First-principles data

At the r2SCAN level, Hf2TaWC4 (space group P63/mmc, no. 194) shows a density of 13.95 g/cm³, a cohesive energy of 8.16 eV/atom and a states at Fermi level of 0.226 per eV per atom.

According to HSE06, KGaOS (space group Cmcm, no. 63) has a computed band gap of 3.9 eV.

According to r2SCAN, ScCoGe (space group Pnma, no. 62) has a shear modulus of 77 GPa and a Young's modulus of 190 GPa.

At the r2SCAN level, Mo2Al3Si (space group C2) shows a mean energy of a set of vacancies of 2.66 eV.

At the r2SCAN level, Tl2TiO3 (space group Pnma, no. 62) shows an energy of formation of -2.1 eV/atom.

At the r2SCAN level, Ca3MgTe4 (space group I4/mmm, no. 139) shows a density of 4.37 g/cm³, an energy above competing phases of 48 meV/atom and a cohesive energy of 3.79 eV/atom.

At the r2SCAN level, a neutral vacant O site in Sc7HfW11SbO48 (space group P1, no. 1) (O-rich) shows a defect formation energy of 2.1 eV.

According to r2SCANh, RbHfAsS (space group R3m, no. 160) has an energy of formation of -1.3 eV/atom.

At the r2SCAN level, a neutral vacant Nb site in Ca7Y8Mn8GeNb8O48 (space group P1, no. 1) shows a change of the net moment by a vacancy of 1 μB.

According to r2SCAN, Ta6NiOs (space group Pm-3, no. 200) has a volume of 17 Å³/atom.

According to the study of a defect (r2SCAN+rVV10, against HSE06's band edges), a H interstitial defect in HgBeTe2 (space group P42/m, no. 84) has a formation energy of interstitial H⁺ at the valence-band top of 1.03 eV and a defect's formation energy in mid-gap, under the growth that favours it of 1.44 eV.

At the HSEsol level, Ba3PtO4 (space group Pmm2) shows an energy of formation of -2.3 eV/atom.

According to r2SCAN+rVV10, HgZn34PtTe36 (space group Cm) has a density of 5.89 g/cm³, an energy above competing phases of 30 meV/atom and a cohesive energy of 2.64 eV/atom.

At the HSE06 level, NaLi3Mg4Sb4O16 (space group I-42d, no. 122) shows a computed band gap of 4.7 eV.

At the a hydrogen-like model (on r2SCAN+rVV10's band mass) level, a Cl substitutional on Se in Y3AsSe3 (space group Pm-3m, no. 221) (remark: a hydrogen-like estimate) shows a Cl's donor level below the conduction-band bottom of 0.01 eV and a defect's deepest level, from the nearer band edge of 0.01 eV.

Measurements on GeSe (Pnma) find a smallest direct gap of 1.15 eV (single crystal, room-temperature absorption). At the HSE06 level, orthorhombic germanium selenide shows a computed least direct gap of 0.37 eV.

At the HSE06 level, NbSbO5 (space group P-1) shows a computed band gap of 4.1 eV.

Measurements on Nd2O3 (C-form, Ia-3) find an optical gap of 4.0 eV (film, 298 K, UV absorption edge). Measurements on Nd2O3 (P-3m1) find a band gap of 4.6 eV. At the HSE06 level, Nd2O3 (space group R-3c) (remark: 4f levels left out) shows a computed least direct gap of 5.60 eV and a computed band gap with spin-orbit coupling of 5.20 eV.

According to r2SCAN+U, Mg35Mn4GeO40 (space group C2/m, no. 12) has a density of 3.87 g/cm³ and an energy above competing phases of 40 meV/atom.

According to r2SCAN, K2TaVN4 (space group Pbca, no. 61) has an energy of formation of -1.0 eV/atom.

At the r2SCAN+D4 level, BiSbO3 (space group P4/nmm, no. 129) shows an energy of formation of -1.3 eV/atom.

According to r2SCAN, Hf4PdAu (space group P4/mmm, no. 123) has a density of 14.23 g/cm³, an energy above competing phases of 2 meV/atom, a cohesive energy of 5.98 eV/atom and a states at Fermi level of 0.63 per eV per atom.

According to r2SCAN+rVV10, TlZr4Te5 (space group P63/mmc, no. 194) has a shear modulus of 42 GPa and a Young's modulus of 105 GPa.

According to r2SCAN, CsHf3Ru3Ir8Sb2 (space group P4/mmm, no. 123) has a volume of 19 Å³/atom.